Simulation summary

| compound | space group | system | functional | remark | result | observed |
|---|---|---|---|---|---|---|
| CdZnO2 (cadmium zinc oxide) | P3m1 | (11-20) facet, 6.9 Å thick | MACE-MPA-0 (machine-learned potential) | - | surface energy per unit area 0.61 J/m2 | - |
| YSe (yttrium selenide) | I4/mmm | P_{Se} defect, (001)-oriented, in-plane biaxial strain of -2.4%, 1 of 16 sites doped | DFT-PBEsol | - | electronic density of states near the Fermi level (within about 0.4 eV) 0.463 states/eV per atom | - |
| molybdenite (MoS2) | P63/mmc | Bi_{Mo} defect, (0001)-oriented, in-plane biaxial strain of +1%, 1 of 8 sites doped | DFT (r2SCAN) | doubtful | M_tot per cell 1.018 Bohr magnetons | - |
| ThCr2Si2-type Pd2BaAs2 | - | B_{i}^0 defect, 25-site supercell | DFT (r2SCAN) | doubtful: the average over energy may be far from the value at the Fermi level itself, and can even change the other way | electronic density of states near the Fermi level (within about 0.4 eV) 0.401 states/eV per atom | - |
| reidite (ZrSiO4) | I41/a | (001) surface, 13.3 Å film | rigid-ion Morse (force field) | - | surface energy per unit area 1.73 J/m2 | - |
| ZrN (zirconium nitride) | P63/mmc | (10-10) facet, 5.5 Å thick | DFT-PBEsol | - | surface energy per unit area 1.67 J/m2 | - |
| Zr4O4Te3S | R3 | - | DFT-PBE | - | hole effective mass (harmonic mean over directions) 0.578 m0; Voigt–Reuss–Hill shear modulus 38.36 GPa; Young's modulus (Voigt–Reuss–Hill average) 103.2 GPa; maximum zone-centre phonon frequency ω_max of the modelled cell 444.3 1/cm; energy of mixing ΔE_mix (reference states: ZrOS and ZrOTe, both in space group P213) 23.52 meV per atom; VRH Poisson's ratio 0.345 | - |
| SiSn | Pmm2 | (100) facet, slab thickness 10.7 Å, H-passivated | DFT (LDA) | - | conduction band minimum below the vacuum level 3.72 eV | - |
| NbScN2Br2 | Pmm2 | 2D form, 1 monolayer | PBE+D3(BJ) | - | formation energy -1.45 eV per atom | - |
| hP12-WB2 | P63/mmc | - | DFT-PBEsol | - | electronic density of states near the Fermi level (within about 0.4 eV) 0.276 states/eV per atom | - |
| Cu2HgZn intermetallic | Pmmm | (110) facet, 6.4 Å thick | DFT-PBEsol | - | mean distance to the closest neighbouring atom 2.550 Å; slab thickness d between the centres of the outermost atoms 4.783 Å; minimum interatomic distance 2.451 Å | - |
| SnZrN2Cl2 | - | 2D form | LAK | - | IP 7.39 eV | - |
| NaLiCu2TiSe4 | P-42m | - | DFT-PBEsol | - | electron effective mass m* 1.24 m0 | - |
| YScN2 (yttrium scandium nitride) | P4/mmm | (110) facet, 11.8 Å thick | WC | - | IP 2.98 eV | - |
| HfZr5Au2Ag intermetallic | Fmm2 | - | DFT (r2SCAN) | - | formation energy -0.35 eV per atom | - |
| GaP (gallium phosphide) | - | - | DFT-PBEsol | - | V/N 20.1 Å^3/atom | volume = 20.24 Å³/atom (diffraction) |
| Pb3Ta3SeS5 | P31m | - | DFT (LDA) | doubtful | electronic density of states near the Fermi level (within about 0.4 eV) 0.298 states/eV per atom | - |
| rutile TiO2 | P42/mnm | - | DFT-PBE | - | V/N 10.7 Å^3/atom | volume = 10.39 Å³/atom (diffraction) |
| GaCaGeH | P3m1 | H_{i}^0 defect, 36-site supercell | DFT-PBE | - | calculated widest gap in the density of states around E_F 0.324 eV; calculated energy gap between occupied and unoccupied states 0.000 eV | - |
| dhcp Al | P63/mmc | B substituting for Al (site 1 of 2), under +2% of biaxial strain in the (0001) plane, 1 in 36 | DFT-PBEsol | - | lattice parameter a 2.893 Å; lattice parameter c 9.187 Å; mean dopant-site bond length (CN = 12) 2.951 Å; lattice volume change on a per-atom basis -0.188 % | - |
| Mo2S3Te | P21/m | 2D form, 1 monolayer | PBE+D3(BJ) | doubtful | conduction band minimum below the vacuum level 3.54 eV | - |
| Rb2KAuO (rubidium potassium gold oxide) | P4/mmm | - | DFT-PBEsol | doubtful: the cell and its end members may not have kept one structure | energy of mixing ΔE_mix (reference states: K3AuO and Rb3AuO, both in space group Pm-3m) 0.556 meV per atom | - |
| Ga3Al2As5 (gallium aluminum arsenide) | P1 | v_{As}^0 defect (site 1 of 5), 30-site supercell | DFT-PBEsol | - | mean outward relaxation of the nearest neighbours around the defect -0.295 Å; largest displacement of a host atom 0.400 Å | - |
| Sb2Te3 | - | 2D form | PBE0@PBE | - | IP 5.52 eV | - |
| Cd | I4/mmm | - | DFT (r2SCAN) | - | lattice parameter a 3.905 Å; lattice parameter c 2.917 Å; density 8.391 g/cc; mean distance to the closest neighbouring atom 2.917 Å; minimum interatomic distance 2.917 Å | Cd (hexagonal, P63/mmc): density = 8647 kg/m³, or 8.647 g/cm³ |
| TaMoCo4 intermetallic | F-43m | - | DFT-PBEsol | - | lattice parameter a 6.581 Å | - |
| diamond cubic Sn | - | Sn_{i}^0 defect, 32 atoms per supercell, pure elements as reference | DFT (r2SCAN) | - | defect formation enthalpy ΔH_f 2.47 eV | - |
| chalcopyrite InAgSe2 | - | (110) facet, 6.4 Å thick | DFT-PBEsol | - | conduction band minimum below the vacuum level 4.38 eV | - |
| Co2GeSi | P21 | (001) surface, 4.5 Å film | DFT-PBE | - | mean distance to the closest neighbouring atom 2.292 Å; slab thickness d between the centres of the outermost atoms 3.743 Å; minimum interatomic distance 2.220 Å | - |
| In2TeSe | P63mc | Sn substituting for In (next to 1 In and 3 Se), 1 in 16 | optB88-vdW | doubtful: the moment doesn't fit the electron count, so bands are partly filled on this k-mesh | M_tot per cell 0.553 Bohr magnetons; largest on-site spin moment 0.101 Bohr magnetons | - |
| Sn2S3Se | C2/m | 2D form, 1 monolayer | r²SCAN+D3(BJ) | - | mean distance to the closest neighbouring atom 2.586 Å; vertical height h between the lowest and highest atoms 3.263 Å; lattice parameter a 3.701 Å; unit-cell parameter b 12.79 Å | - |
| FePt2Hg intermetallic | P4/mmm | (110) facet, 8.1 Å thick | DFT-PBE | - | work function 4.79 eV | - |